crystal, space group, case, functional, result, experiment
Rb2Cu2ZrSe4, C222, -, r²SCAN+rVV10, density 4.94 g cm⁻³; formation energy with respect to competing phases 22 meV per atom; E_coh per atom 4.11 eV per atom, -
NaSnP, R3m, -, DFT-r2SCAN, "optical permittivity ε_opt 8.97; lowest optic-mode frequency ω_opt,min 99 1/cm; highest Γ-point phonon frequency including LO–TO splitting 323 1/cm; Na vibrational wavenumber (in phase with its own images) 118 1/cm", -
Zn2As3Br, C2/c, -, DFT-HSE06, calculated direct band gap 2.33 eV; density 5.24 g cm⁻³; formation energy with respect to competing phases 41 meV per atom, -
alumotantite (aluminum tantalate), -, temperature: 300, Boltzmann equation in r²SCAN, "mean phonon thermal conductivity at room temperature calculated with the r2SCAN functional 11.1 W/mK; smallest principal value of the lattice thermal conductivity tensor at room temperature from the Boltzmann transport equation with r²SCAN 7.00 W/mK; lattice thermal conductivity anisotropy ratio κ_max/κ_min at room temperature (BTE, r2SCAN) 1.96; mean relative phonon linewidth at room temperature (BTE, r2SCAN) 1.2 %; fraction of the phonon thermal conductivity carried by interband tunneling at room temperature (r2SCAN BTE) 6 %", "AlTaO4 (C2/m): thermal conductivity = 3.9 W/(m K) (polycrystal, 94.5% dense, 298 K, laser flash with DSC heat capacity)"
Sr2LaNi, Cmcm, -, DFT-r2SCAN, density 4.03 g cm⁻³; E_coh per atom 3.14 eV per atom, -
BaIn2Te4, I422, -, DFT-HSE06, calculated bandgap 1.52 eV, -
Ag2InAlTe4, I-4, -, r²SCAN+rVV10, volume 31.8 Å³/atom, -
RbVTeO6, Ima2, -, r²SCAN+rVV10, net magnetization 0.00 μ_B/atom, -
YbAc2S4, I-42d, -, DFT-HSE06, calculated direct band gap 2.04 eV, -
Nb6SnSb, Pm-3, -, DFT-r2SCAN, B_0 176 GPa, -
LiIn2PS2, I-4m2, -, "r²SCAN+rVV10 with independent particles and HSE06's gap, at 589 nm", Δn at 589 nm (for hν < direct E_g) 0.060; index of refraction at λ = 589 nm (if hν is below the direct bandgap) 2.70, -
K3TaSe2S2, Fmm2, -, an optimally tuned hybrid (PBE-based), optimally tuned short-range exact-exchange fraction 35.3 %; spatial spread of the Wannier orbital on which the hybrid functional is tuned 2.49 Å², -
zinc orthotitanate (Zn2TiO4), Imma, -, DFT-HSE06, formation energy per atom -2.23 eV per atom, Zn2TiO4 (Fd-3m): formation enthalpy = -1650 kJ/mol (298 K)
Sr2GaNbO6, I4/m, -, DFT-HSE06, calculated direct band gap 5.06 eV; density 5.91 g cm⁻³; formation energy with respect to competing phases -9 meV per atom, "band gap = 3.8 eV (powder, diffuse reflectance)"
TaTc6Ga, P-6m2, -, DFT-r2SCAN, formation energy per atom 0.03 eV per atom, -
RbKPdTe2, Imm2, -, r²SCAN+rVV10, density 4.54 g cm⁻³; formation energy with respect to competing phases 42 meV per atom; E_coh per atom 3.13 eV per atom, -